Calculated properties

Crystal	Symmetry	System	Theory	Remark	Result	observed
columbite TiO₂	-	-	PBEsol	without LO-TO splitting	maximum zone-center phonon frequency (no LO-TO splitting) 804 cm-1	TiO2 (rutile, P42/mnm): highest zone-centre phonon 826 cm⁻¹ (single crystal, B2g mode)
rhombohedral BaTiO₃	-	-	B3LYP	-	calculated smallest valence-to-conduction band gap at the same k-point 4.515 eV	BaTiO3 (tetragonal, P4mm): smallest direct gap 3.05 eV (single crystal, 298 K, from k^2 extrapolation, optical absorption edge)
L21 Ni₂MnSn	-	-	PBE	-	enthalpy of formation -0.15 eV/atom	formation enthalpy -118.8 kJ/mol, or -0.3078 eV/atom (298 K, direct reaction calorimetry)
ordered Mg₀.₅Cd₀.₂₅Hg₀.₂₅Te	Cm, #8	-0.75% equibiaxial strain in (001)	PBEsol	-	cell length a 15.08 Å; unit-cell parameter b 4.561 Å; unit cell dimension c 7.958 Å; density ρ 5.367 g/cm^3; mean distance to the closest neighbouring atom 2.787 Å; min. Te–1NN distance 2.773 Å	-
ordered HfGa₀.₅Al₀.₅	Cmmm, #65	-	r2SCAN	doubtful: it includes the strain energy of another functional's geometry	enthalpy of formation -0.41 eV/atom	-
NaAuC₂N₂	R3̄, #148	+1% (0001) biaxial strain, out-of-plane dimension fixed	r2SCAN	-	mean distance to the closest neighbouring atom 1.527 Å; min. C–1NN distance 1.169 Å; longest C bond length in the first coordination shell 1.169 Å	-
low cristobalite (SiO₂)	-	-	MS2	doubtful: it includes the strain energy of another functional's geometry	total energy with respect to the P3221 structure 1.30 meV per atom	-
Al₃AsSb₂	Imm2, #44	+1.6% equibiaxial strain in (001)	LDA	without LO-TO splitting	maximum zone-center phonon frequency (no LO-TO splitting) 341 cm-1	-